Relaxed structures from a DFT study of Ga on Zr's site in PbZrO3 (Pbam)

They can include metastable forms and reference structures, such as a clean host or a free molecule. Learned potentials proposed many of the starting structures, and made any amorphous part.

A periodic cell (1 Ga, 48 O, 16 Pb and 15 Zr atoms, net moment 1 μB), relaxed in HSE06:
80
Lattice="-5.9157 0 8.2202 5.9157 0 8.2202 0 11.8259 0" pbc="T T T"
O -0.188 9.009 1.837
O 0.261 2.906 1.891
Ga 1.332 4.541 1.994
Zr -1.395 7.353 2.054
O -0.02 5.882 2.213
O 0.097 0.134 2.46
Pb 0.968 1.728 3.912
Pb -1.799 4.497 4.022
Pb 1.771 7.292 4.038
O -1.302 1.904 4.099
O 1.564 3.967 4.066
O -1.657 7.696 4.109
O 1.336 9.986 4.102
Pb -1.069 10.328 4.196
O 0.12 0.121 5.701
O 2.918 5.888 5.769
O -2.958 5.908 5.875
O 0.03 5.94 5.98
O -2.834 11.757 6.018
Zr 1.59 10.395 6.133
O 3.071 11.758 6.076
Zr -1.526 1.502 6.176
Zr 4.392 1.488 6.176
Zr 1.421 4.459 6.208
Zr -1.403 7.355 6.17
Zr -4.327 10.403 6.181
O -3.19 8.689 6.329
O -0.249 9.078 6.318
O 0.146 2.872 6.433
O -2.82 3.032 6.439
O 3.107 3.044 6.409
O 2.773 8.75 6.425
O -1.148 1.133 8.21
O 4.75 1.243 8.247
Pb 1.184 1.583 8.191
Pb 4.149 4.381 8.225
O 1.764 4.715 8.226
O -1.777 7.128 8.215
O 4.142 7.066 8.207
Pb -4.144 7.427 8.204
Pb 1.808 7.519 8.243
Pb -1.16 10.25 8.237
Pb 4.767 10.219 8.159
O -4.703 10.59 8.219
O 1.172 10.632 8.2
Pb -4.707 1.732 8.302
Pb -1.892 4.347 8.321
O -4.22 4.649 8.282
O 2.797 8.752 10.014
O -0.154 8.938 10.041
O 0.235 2.782 10.083
O -2.72 3.036 10.098
O 3.164 3.115 10.082
O -3.156 8.702 10.059
Zr 4.323 1.472 10.241
Zr -1.521 1.398 10.273
Zr 1.392 4.475 10.294
Zr -1.424 7.383 10.277
Zr -4.349 10.339 10.283
Zr 1.557 10.361 10.279
O 2.969 0.016 10.393
O -0.104 5.834 10.387
O -2.918 11.778 10.388
O -3.081 5.818 10.61
O 2.946 5.913 10.595
O 0.031 11.794 10.639
Pb -1.926 4.353 12.112
Pb 1.117 1.529 12.307
O -1.295 1.756 12.336
O 1.623 4.119 12.34
O -1.669 7.67 12.306
O 1.365 10 12.327
Pb 1.841 7.468 12.43
Pb -1.095 10.364 12.424
O 0.044 11.811 14.031
O 0.018 5.937 14.301
Zr -1.445 7.336 14.343
Zr 1.412 4.46 14.388
O 0.175 2.833 14.609
O -0.217 8.992 14.554

A periodic cell (1 Ga, 48 O, 16 Pb and 15 Zr atoms, charge +3), relaxed in HSE06 with forces of up to 0.13 eV/Å left:
80
Lattice="-5.9157 0 8.2202 5.9157 0 8.2202 0 11.8259 0" pbc="T T T"
Ga 1.209 4.623 1.773
O 0.392 2.901 1.928
O -0.15 9.034 1.851
O -0.175 5.845 2.094
O 0.006 0.116 2.443
Pb 1.048 1.49 3.728
Pb -1.794 4.448 3.925
O -1.268 1.938 4.059
Pb 1.731 7.383 4.141
O -1.596 7.72 4.096
O 1.322 9.979 4.104
Pb -1.159 10.197 4.191
O 1.743 3.368 4.336
O 3.196 5.462 5.445
O 0.376 0.351 5.531
O -2.867 5.923 5.9
O 0.217 5.994 5.962
O -2.711 11.712 6.016
O 3.185 11.719 6.042
Zr -1.484 1.549 6.129
Zr 1.627 10.416 6.11
Zr 4.426 1.559 6.228
Zr -1.333 7.303 6.153
Zr -4.285 10.466 6.16
Zr 1.446 4.327 6.256
O -3.165 8.715 6.321
O 2.705 8.664 6.312
O -0.285 9.158 6.271
O -2.826 3.012 6.363
O 0.043 2.957 6.624
O 3.008 2.899 6.769
O 4.09 7.098 8.14
Pb -4.132 7.448 8.061
Pb -1.198 10.203 8.148
O -1.27 1.075 8.23
Pb 1.281 1.529 8.177
Pb -1.782 4.406 8.19
O -4.159 4.744 8.207
O 1.717 4.824 8.249
O -1.705 7.131 8.235
Pb 1.777 7.556 8.243
Pb 4.773 10.281 8.174
O -4.649 10.646 8.231
O 1.128 10.632 8.17
O 4.792 1.216 8.272
Pb -4.683 1.704 8.262
Pb 4.144 4.415 8.273
O 2.849 8.881 9.981
O 0.299 2.712 10.071
O -2.552 3.183 10.082
O 3.178 3.19 10.11
O -3.091 8.762 10.104
O -0.085 8.841 10.099
Zr -1.483 1.431 10.204
Zr 4.274 1.47 10.246
Zr 4.448 7.378 10.237
Zr 1.326 4.495 10.303
Zr -1.448 7.438 10.314
Zr -4.4 10.304 10.296
Zr 1.508 10.358 10.294
O 2.824 0.132 10.361
O 2.803 6.033 10.554
O -0.476 5.524 10.675
O -3.228 0.354 10.803
O -3.304 5.699 10.769
O -0.119 11.808 10.753
Pb -2.143 4.286 11.907
Pb 1.179 1.568 12.244
O 1.651 4.145 12.319
O -1.716 7.683 12.322
O 1.414 10.052 12.334
O -1.324 2.31 12.399
Pb 1.846 7.481 12.491
Pb -1.136 10.382 12.525
O 0.082 0.089 13.997
O 0.173 6.074 14.294
Zr -1.371 7.354 14.319
Zr 1.435 4.469 14.362
O -0.215 9.02 14.541
O 0.147 2.926 14.72

A periodic cell (1 Ga, 48 O, 16 Pb and 15 Zr atoms, charge +2, net moment 1 μB), relaxed in HSE06:
80
Lattice="-5.9157 0 8.2202 5.9157 0 8.2202 0 11.8259 0" pbc="T T T"
O -0.167 9.004 1.829
O 0.273 2.918 1.856
Ga 1.23 4.59 1.895
Zr -1.442 7.38 2.044
O -0.13 5.859 2.141
O 0.073 0.124 2.422
Pb 1.005 1.644 3.874
Pb -1.807 4.457 3.956
O -1.289 1.901 4.082
O 1.612 3.822 4.097
Pb 1.742 7.445 4.11
O -1.612 7.688 4.113
O 1.335 9.995 4.098
Pb -1.103 10.278 4.213
O 3.243 5.513 5.476
O 0.142 0.129 5.74
O -2.875 5.906 5.937
O 0.22 6.031 5.994
O -2.825 11.757 5.999
O 3.114 11.761 5.995
Zr 1.609 10.422 6.128
Zr -1.517 1.506 6.156
Zr 4.415 1.555 6.197
Zr 1.454 4.389 6.228
Zr -1.344 7.314 6.167
Zr -4.336 10.437 6.164
O 2.686 8.632 6.314
O -3.181 8.715 6.332
O -0.264 9.109 6.297
O -2.833 3.025 6.419
O 0.119 2.915 6.452
O 2.994 2.933 6.635
Pb 1.271 1.557 8.142
Pb -4.147 7.427 8.106
O -1.201 1.144 8.218
O 4.743 1.212 8.243
Pb -1.841 4.383 8.214
O 1.712 4.813 8.241
O -1.704 7.133 8.244
O 4.094 7.081 8.157
Pb 1.779 7.545 8.248
Pb -1.162 10.203 8.166
Pb 4.771 10.225 8.222
O -4.699 10.618 8.219
O 1.173 10.609 8.208
Pb -4.707 1.734 8.283
Pb 4.164 4.408 8.281
O -4.176 4.713 8.262
O 2.838 8.841 10.011
O 0.332 2.715 10.064
O -2.596 3.138 10.102
O 3.175 3.165 10.113
O -3.122 8.705 10.11
O -0.118 8.881 10.084
Zr -1.47 1.408 10.202
Zr 4.319 1.474 10.234
Zr 1.35 4.473 10.31
Zr -1.465 7.427 10.313
Zr -4.335 10.361 10.278
Zr 1.536 10.352 10.306
O 2.878 0.102 10.409
O -2.95 0.044 10.491
O 2.837 5.987 10.56
O -0.445 5.52 10.716
O -3.191 5.768 10.693
O -0.03 0.018 10.783
Pb -2.108 4.339 11.899
Pb 1.243 1.508 12.23
O 1.662 4.147 12.341
O -1.69 7.711 12.325
O 1.384 10.009 12.34
O -1.376 2.329 12.373
Pb 1.856 7.484 12.498
Pb -1.147 10.375 12.467
O 0.043 0.09 13.947
O 0.171 6.067 14.325
Zr -1.386 7.345 14.327
Zr 1.432 4.46 14.384
O -0.233 9.016 14.555
O 0.129 2.926 14.726

A periodic cell (1 Ga, 48 O, 16 Pb and 15 Zr atoms, charge +1), relaxed in DD-RSH-CAM with forces of up to 0.15 eV/Å left:
80
Lattice="-5.9157 0 8.2202 5.9157 0 8.2202 0 11.8259 0" pbc="T T T"
O -0.163 8.888 1.846
O 0.256 2.868 1.956
Ga 1.214 4.573 1.987
Zr -1.467 7.324 2.046
O -0.177 5.801 2.135
O -0.037 11.759 2.179
Pb -1.853 4.382 3.848
Pb 1.14 1.743 3.871
O 1.596 4.029 4.03
Pb 1.785 7.505 3.975
O -1.285 1.717 4.092
O -1.682 7.603 4.115
O 1.307 10.086 4.103
Pb -1.068 10.216 4.248
O 3.271 5.501 5.507
O 3.058 11.8 6.027
Zr -1.539 1.507 6.135
Zr 1.438 4.411 6.139
O -2.918 5.88 6.052
O 0.159 5.968 6.063
Zr 1.64 10.423 6.137
O -0.049 11.708 6.095
O -2.878 11.774 6.076
Zr 4.407 1.56 6.192
Zr -1.361 7.261 6.178
O -0.26 9.006 6.23
Zr -4.374 10.47 6.158
O 0.175 2.834 6.298
O 2.691 8.646 6.317
O -3.199 8.716 6.27
O -2.836 3.02 6.395
O 2.96 2.921 6.548
Pb -1.104 10.366 7.916
Pb 1.267 1.674 8.076
Pb -4.123 7.606 8.148
O -1.22 1.321 8.236
O 4.682 1.38 8.228
Pb -1.95 4.371 8.213
O 1.658 4.625 8.231
O 4.066 7.118 8.157
Pb 1.783 7.658 8.236
O -4.647 10.386 8.211
O 1.228 10.411 8.22
Pb -4.724 1.901 8.273
Pb 4.061 4.347 8.304
O -4.257 4.47 8.311
O -1.716 7.214 8.254
Pb 4.828 10.183 8.343
O 0.338 2.703 10.138
O 2.827 8.814 10.051
Zr -1.461 1.428 10.215
O -2.61 3.146 10.159
O 3.189 3.125 10.189
O -3.169 8.683 10.187
O -0.096 8.859 10.218
Zr 4.352 1.378 10.252
Zr 1.299 4.497 10.305
Zr -1.446 7.449 10.298
Zr -4.336 10.447 10.275
Zr 1.522 10.353 10.299
O -2.946 0.053 10.429
O 2.848 0.077 10.371
O 2.839 5.896 10.491
O -3.169 5.797 10.616
O -0.451 5.54 10.71
O -0.045 0.008 10.772
Pb -2.149 4.384 11.903
Pb 1.208 1.598 12.198
O 1.635 4.158 12.343
O -1.748 7.677 12.33
O 1.369 10.014 12.35
O -1.392 2.344 12.367
Pb -1.102 10.345 12.435
Pb 1.842 7.568 12.542
O 0.001 0.05 13.969
O 0.136 6.049 14.33
Zr -1.402 7.336 14.332
Zr 1.404 4.501 14.377
O -0.232 8.981 14.516
O 0.14 2.907 14.647

A periodic cell (1 Ga, 48 O, 16 Pb and 15 Zr atoms, net moment 1 μB), relaxed in DD-RSH-CAM with forces of up to 0.12 eV/Å left:
80
Lattice="-5.9157 0 8.2202 5.9157 0 8.2202 0 11.8259 0" pbc="T T T"
O -0.182 8.953 1.878
O 0.27 2.896 2.001
Ga 1.256 4.574 2.035
Zr -1.42 7.334 2.058
O 0.034 0.01 2.175
O -0.063 5.874 2.187
Pb -1.827 4.377 3.819
Pb 1.135 1.744 3.861
O 1.576 4.095 4.047
Pb 1.838 7.482 4.021
O -1.262 1.713 4.103
O -1.688 7.63 4.121
O 1.305 10.082 4.112
Pb -1.065 10.219 4.285
O 3.033 5.772 5.769
Zr -1.514 1.511 6.146
O -2.964 5.901 6.058
O 0.06 5.934 6.085
Zr 1.632 10.436 6.142
O -0.052 11.694 6.082
O -2.877 11.788 6.096
O 3.063 11.793 6.064
Zr 4.405 1.51 6.195
Zr 1.411 4.466 6.15
Zr -1.404 7.272 6.183
O -3.193 8.724 6.247
O -0.255 8.999 6.227
Zr -4.351 10.469 6.169
O 0.192 2.817 6.339
O 2.723 8.7 6.313
O -2.817 3.015 6.424
O 3.082 3.023 6.354
Pb -1.08 10.349 7.957
O -1.162 1.286 8.238
O 4.691 1.473 8.23
Pb 1.189 1.717 8.164
Pb 4.069 4.283 8.239
O 1.73 4.532 8.216
O 4.136 7.239 8.198
O -1.763 7.297 8.234
Pb -4.118 7.647 8.172
Pb 1.82 7.66 8.239
O -4.639 10.323 8.21
O 1.248 10.389 8.217
Pb -4.705 1.923 8.294
Pb -1.966 4.339 8.329
O -4.276 4.429 8.328
Pb 4.827 10.13 8.282
O 0.282 2.784 10.115
O 2.781 8.752 10.104
O -2.678 3.027 10.188
O 3.224 3.116 10.195
O -3.205 8.662 10.196
O -0.14 8.955 10.186
O 2.939 0.01 10.325
Zr -1.468 1.364 10.251
Zr 4.363 1.375 10.26
Zr 1.344 4.532 10.279
Zr -1.393 7.453 10.271
Zr -4.355 10.418 10.291
Zr 1.535 10.384 10.292
O -0.137 5.84 10.371
O -2.918 11.805 10.4
O 2.962 5.857 10.48
O -3.047 5.739 10.571
O 0.026 11.82 10.682
Pb -2.133 4.29 12.033
Pb 1.12 1.674 12.328
O -1.283 1.978 12.335
O 1.632 4.179 12.334
O -1.701 7.647 12.316
O 1.368 10.013 12.35
Pb -1.071 10.288 12.448
Pb 1.853 7.605 12.468
O 0.016 0.003 14.039
O 0.051 5.963 14.343
Zr -1.43 7.311 14.35
Zr 1.421 4.511 14.375
O 0.211 2.838 14.544
O -0.235 8.991 14.486

A periodic cell (1 Ga, 48 O, 16 Pb and 15 Zr atoms, charge -1), relaxed in DD-RSH-CAM with forces of up to 0.10 eV/Å left:
80
Lattice="-5.9157 0 8.2202 5.9157 0 8.2202 0 11.8259 0" pbc="T T T"
Ga 1.307 4.588 2.034
Zr -1.426 7.328 2.029
O 0.22 2.953 2.114
O -0.201 8.992 2.126
O 0.054 0.048 2.249
O -0.021 5.914 2.19
Pb -1.735 4.325 3.713
Pb 1.771 7.413 3.744
Pb 1.157 1.788 3.839
Pb -1.065 10.172 3.95
O -1.254 1.667 4.129
O 1.621 4.315 4.072
O -1.719 7.549 4.137
O 1.29 10.197 4.121
Zr -1.524 1.501 6.146
Zr 1.381 4.496 6.103
Zr 1.59 10.43 6.114
O 2.984 0.005 6.191
Zr 4.41 1.439 6.157
O 0.206 2.818 6.24
O 0.006 5.928 6.178
Zr -1.421 7.325 6.153
O -0.197 8.975 6.235
Zr -4.346 10.465 6.164
O -2.862 11.79 6.225
O 3.12 3.059 6.275
O -3.144 8.755 6.283
O 2.793 8.76 6.296
O -0.029 11.755 6.29
O -2.826 3.042 6.395
O -3.007 5.923 6.374
O 2.94 5.88 6.393
Pb -1.128 10.348 7.842
Pb 4.084 4.363 7.91
Pb -4.092 7.536 8.009
Pb 1.832 7.595 8.002
Pb 4.818 10.128 8.014
Pb 1.187 1.774 8.058
Pb -2 4.331 8.223
O 1.619 4.259 8.237
O -1.695 7.441 8.246
O 4.229 7.514 8.246
O -4.657 10.248 8.239
O 1.287 10.212 8.231
O -1.187 1.508 8.253
O 4.674 1.545 8.251
Pb -4.756 1.943 8.265
O -4.309 4.314 8.345
Zr 4.362 1.398 10.246
Zr -1.405 7.389 10.241
Zr 1.563 10.387 10.225
Zr -1.491 1.401 10.258
O 0.254 2.771 10.329
O -2.723 3.009 10.297
Zr 1.394 4.505 10.252
O -0.082 5.849 10.32
O -3.181 8.695 10.321
O 2.752 8.708 10.343
Zr -4.35 10.42 10.257
O 2.989 11.792 10.326
O 3.146 3.045 10.36
O -3.057 5.833 10.419
O 2.984 5.84 10.41
O -0.139 8.919 10.433
O -2.887 11.771 10.368
O 0.021 11.746 10.56
Pb -1.95 4.362 11.975
Pb 1.134 1.73 12.208
Pb 1.805 7.704 12.208
Pb -1.043 10.319 12.168
O -1.747 7.391 12.336
O -1.227 1.622 12.358
O 1.633 4.25 12.363
O 1.371 10.105 12.366
Zr -1.433 7.338 14.324
O -0.036 11.739 14.346
Zr 1.415 4.503 14.351
O 0.18 2.854 14.534
O -0.055 5.869 14.482
O -0.16 8.918 14.485

A periodic cell (1 Ga, 48 O, 16 Pb and 15 Zr atoms, net moment 1 μB), relaxed in DD-RSH-CAM with forces of up to 0.13 eV/Å left:
80
Lattice="-5.9157 0 8.2202 5.9157 0 8.2202 0 11.8259 0" pbc="T T T"
O 0.29 2.992 1.919
Ga 1.253 4.662 1.895
O -0.199 9.018 1.879
Zr -1.431 7.398 2.053
O -0.079 5.921 2.178
O 0.179 0.203 2.379
Pb 1.043 1.862 3.694
Pb -1.834 4.499 3.907
Pb 1.82 7.391 3.975
O -1.203 1.827 4.094
O 1.573 3.99 4.116
O -1.695 7.631 4.124
O 1.322 10.038 4.116
Pb -1.055 10.278 4.343
O 2.896 5.889 5.94
O 0.001 11.758 5.949
O -2.963 5.877 5.956
O -0.002 5.881 6.058
Zr 1.624 10.443 6.138
O -2.841 11.78 6.051
O 3.066 11.787 6.095
Zr -1.472 1.5 6.162
Zr 4.389 1.506 6.18
Zr 1.42 4.462 6.208
Zr -1.406 7.289 6.173
Zr -4.309 10.467 6.175
O -3.204 8.694 6.258
O -0.25 9.003 6.266
O -2.808 3.002 6.439
O 3.108 3.028 6.434
O 2.779 8.76 6.374
O 0.164 2.837 6.452
Pb 4.818 10.134 8.108
Pb -1.067 10.283 8.136
O -1.145 1.211 8.235
Pb 1.174 1.687 8.206
Pb -4.706 1.86 8.236
Pb 4.061 4.341 8.248
O 4.155 7.226 8.209
O -1.797 7.257 8.218
Pb -4.131 7.617 8.163
Pb 1.838 7.62 8.182
O -4.645 10.383 8.22
O 1.234 10.441 8.214
O 4.756 1.388 8.257
Pb -1.945 4.277 8.269
O -4.264 4.496 8.25
O 1.72 4.543 8.261
O -2.658 2.981 10.144
O 2.759 8.722 10.092
O -0.16 8.929 10.106
Zr 4.313 1.432 10.242
O 0.268 2.769 10.174
O 3.195 3.096 10.157
O -3.206 8.663 10.164
Zr -1.489 1.327 10.274
Zr 1.356 4.525 10.294
Zr -1.412 7.421 10.253
Zr -4.35 10.368 10.304
Zr 1.566 10.374 10.286
O -0.161 5.817 10.369
O -2.898 11.739 10.379
O 2.992 11.819 10.354
O 2.949 5.862 10.521
O -3.149 5.775 10.562
O 0.043 11.752 10.587
Pb -1.96 4.334 11.964
O -1.265 1.69 12.348
Pb 1.103 1.67 12.31
O 1.636 4.131 12.332
O -1.735 7.585 12.298
O 1.363 10.015 12.345
Pb 1.84 7.599 12.459
Pb -1.051 10.362 12.468
O 0.018 11.759 14.136
O 0.012 5.934 14.31
Zr -1.466 7.294 14.338
Zr 1.405 4.51 14.361
O 0.215 2.806 14.515
O -0.225 8.966 14.5

A periodic cell (1 Ga, 48 O, 16 Pb and 15 Zr atoms, charge +3), relaxed in DD-RSH-CAM:
80
Lattice="-5.9157 0 8.2202 5.9157 0 8.2202 0 11.8259 0" pbc="T T T"
Ga 1.165 4.659 1.756
O -0.173 9.059 1.884
O 0.41 2.925 1.957
O -0.185 5.874 2.074
O 0.026 0.131 2.425
Pb 1.018 1.482 3.736
Pb -1.834 4.401 3.893
O -1.252 1.927 4.061
Pb 1.785 7.398 4.106
O -1.619 7.699 4.102
O 1.313 9.992 4.101
Pb -1.114 10.158 4.189
O 1.757 3.313 4.37
O 3.163 5.436 5.424
O 0.366 0.337 5.532
O -2.904 5.962 5.961
O 0.193 5.957 5.987
O -2.723 11.746 6.032
Zr -1.482 1.55 6.131
Zr -1.312 7.274 6.148
Zr 1.645 10.434 6.101
O 3.174 11.74 6.051
Zr -4.269 10.514 6.156
Zr 4.421 1.553 6.251
O -2.789 3.041 6.334
Zr 1.437 4.317 6.267
O -3.176 8.745 6.285
O 2.708 8.681 6.289
O -0.28 9.134 6.253
O 0.058 2.936 6.628
O 3.026 2.906 6.779
Pb -4.078 7.524 8.033
O 4.089 7.174 8.135
Pb -1.152 10.155 8.133
O -1.244 1.115 8.233
Pb 1.246 1.56 8.202
Pb -1.823 4.378 8.184
O -4.18 4.628 8.206
O -1.704 7.221 8.229
Pb 1.807 7.62 8.235
Pb 4.823 10.229 8.159
O -4.644 10.549 8.227
O 1.136 10.575 8.161
O 4.804 1.294 8.287
Pb -4.701 1.788 8.275
Pb 4.085 4.384 8.302
O 1.72 4.768 8.254
O 2.822 8.864 10.009
O 0.323 2.716 10.113
O -2.488 3.16 10.097
O 3.204 3.179 10.139
O -3.117 8.736 10.135
O -0.096 8.867 10.107
Zr -1.493 1.392 10.2
Zr 4.433 7.378 10.235
O 2.84 0.108 10.341
Zr 4.268 1.444 10.253
Zr 1.296 4.535 10.303
Zr -1.419 7.444 10.311
Zr -4.388 10.306 10.3
Zr 1.515 10.38 10.301
O 2.825 6.008 10.514
O -0.447 5.575 10.614
O -0.106 11.806 10.733
O -3.225 0.341 10.778
O -3.321 5.651 10.762
Pb -2.218 4.23 11.923
Pb 1.122 1.678 12.247
O 1.652 4.168 12.315
O -1.735 7.647 12.315
O 1.4 10.07 12.339
O -1.319 2.284 12.413
Pb 1.872 7.547 12.518
Pb -1.095 10.389 12.538
O 0.05 0.05 14.03
O 0.138 6.045 14.298
Zr -1.367 7.349 14.314
Zr 1.425 4.494 14.361
O -0.219 8.991 14.514
O 0.184 2.896 14.664

A periodic cell (1 Ga, 48 O, 16 Pb and 15 Zr atoms, charge +2, net moment 1 μB), relaxed in DD-RSH-CAM with forces of up to 0.11 eV/Å left:
80
Lattice="-5.9157 0 8.2202 5.9157 0 8.2202 0 11.8259 0" pbc="T T T"
Ga 1.2 4.674 1.802
O -0.177 9.004 1.838
O 0.344 2.972 1.903
Zr -1.453 7.405 2.034
O -0.165 5.878 2.09
O 0.12 0.151 2.347
Pb 1.044 1.73 3.688
Pb -1.851 4.487 3.88
O -1.216 1.81 4.082
Pb 1.79 7.477 4.085
O -1.64 7.639 4.109
O 1.335 10.055 4.1
O 1.676 3.755 4.215
Pb -1.057 10.25 4.289
O 3.224 5.503 5.469
O -2.889 5.889 5.959
O 0.185 5.967 6.028
O -2.853 11.782 6.027
O 0.03 11.784 5.971
O 3.091 11.811 6.03
Zr -1.496 1.498 6.141
Zr 1.641 10.455 6.124
Zr 4.404 1.579 6.219
Zr 1.444 4.383 6.245
Zr -1.337 7.263 6.164
O -0.254 9.03 6.247
Zr -4.338 10.475 6.154
O 2.695 8.649 6.297
O -3.186 8.725 6.288
O -2.818 3.009 6.409
O 0.139 2.876 6.487
O 3.005 2.933 6.694
Pb -1.096 10.267 8.023
Pb 1.264 1.606 8.126
O 4.07 7.14 8.149
Pb -4.106 7.546 8.089
O -1.214 1.207 8.234
Pb -4.712 1.796 8.237
Pb -1.875 4.337 8.176
O -4.184 4.63 8.228
O -1.724 7.188 8.238
Pb 1.784 7.655 8.217
Pb 4.827 10.195 8.212
O -4.673 10.524 8.214
O 1.22 10.454 8.217
O 4.765 1.288 8.26
Pb 4.078 4.425 8.336
O 1.706 4.735 8.273
O 0.342 2.719 10.111
O -2.563 3.123 10.137
O -3.147 8.692 10.142
O 2.797 8.799 10.066
O -0.131 8.889 10.145
Zr -1.453 1.404 10.199
Zr 4.291 1.435 10.242
O 3.192 3.13 10.156
Zr 1.3 4.508 10.317
Zr -1.448 7.451 10.298
Zr -4.31 10.386 10.283
Zr 1.534 10.364 10.306
O 2.9 0.057 10.385
O -2.924 0.031 10.474
O 2.871 5.912 10.544
O -0.461 5.544 10.696
O -3.247 5.729 10.7
O -0.014 0.013 10.774
Pb -2.145 4.333 11.901
Pb 1.177 1.619 12.262
O 1.646 4.149 12.334
O -1.732 7.681 12.317
O 1.362 10.015 12.349
O -1.355 2.33 12.398
Pb -1.111 10.379 12.439
Pb 1.871 7.566 12.501
O 0.017 0.058 13.989
O 0.135 6.043 14.314
Zr -1.389 7.339 14.322
Zr 1.42 4.5 14.365
O -0.229 8.988 14.546
O 0.171 2.894 14.67

A periodic cell (48 O, 16 Pb and 16 Zr atoms), relaxed in DD-RSH-CAM with forces of up to 0.15 eV/Å left:
80
Lattice="-5.9157 0 8.2202 5.9157 0 8.2202 0 11.8259 0" pbc="T T T"
O 0.22 2.815 2.134
Zr 1.395 4.524 2.069
Zr -1.435 7.349 2.065
O -0.199 8.991 2.144
O -0.038 5.9 2.174
O 0.009 11.808 2.314
Pb 1.121 1.652 3.927
Pb -1.858 4.305 3.867
Pb 1.842 7.599 3.934
Pb -1.092 10.216 3.923
O -1.247 1.632 4.164
O 1.676 4.247 4.154
O -1.711 7.558 4.163
O 1.289 10.159 4.159
O 2.963 0.009 6.21
Zr 4.385 1.427 6.164
Zr -1.526 1.454 6.162
Zr 1.398 4.488 6.151
O -0.011 5.894 6.213
Zr -1.402 7.329 6.167
Zr -4.365 10.448 6.169
Zr 1.573 10.424 6.159
O 0.204 2.817 6.285
O -2.786 3.062 6.313
O 3.136 3.059 6.322
O 2.769 8.739 6.287
O -3.132 8.771 6.309
O -0.18 8.966 6.295
O -2.905 11.806 6.268
O -0.033 11.76 6.344
O -3.001 5.941 6.353
O 2.97 5.864 6.393
Pb 4.096 4.372 7.935
Pb -1.141 10.276 7.903
Pb -4.079 7.552 7.993
Pb -4.801 1.734 8.119
Pb 1.169 1.76 8.088
Pb -1.866 4.256 8.087
Pb 1.818 7.623 8.061
Pb 4.83 10.179 8.059
O 4.676 1.512 8.273
O -1.243 1.605 8.275
O -4.24 4.297 8.284
O 1.636 4.262 8.266
O -1.696 7.469 8.266
O 4.202 7.521 8.283
O 1.302 10.195 8.259
O -4.643 10.268 8.272
Zr -1.53 1.432 10.278
Zr 4.365 1.415 10.271
O -2.732 3.097 10.343
Zr 1.406 4.516 10.268
Zr -1.412 7.358 10.267
Zr -4.352 10.418 10.273
Zr 1.547 10.406 10.259
O -2.943 0.01 10.399
O 0.227 2.805 10.358
O 3.131 3.038 10.418
O -0.052 5.867 10.373
O 2.748 8.731 10.365
O -3.139 8.756 10.394
O -0.163 8.96 10.428
O 2.964 11.811 10.377
O -2.973 5.906 10.495
O 2.97 5.865 10.484
O -0.011 11.792 10.536
Pb -1.832 4.322 12.084
Pb -1.09 10.246 12.113
Pb 1.141 1.686 12.15
Pb 1.821 7.664 12.206
O -1.257 1.677 12.375
O 1.643 4.252 12.383
O -1.705 7.5 12.395
O 1.322 10.139 12.384
Zr 1.41 4.503 14.382
Zr -1.42 7.357 14.387
O -0.048 5.882 14.515
O -0.004 11.8 14.475
O 0.169 2.858 14.56
O -0.148 8.94 14.553
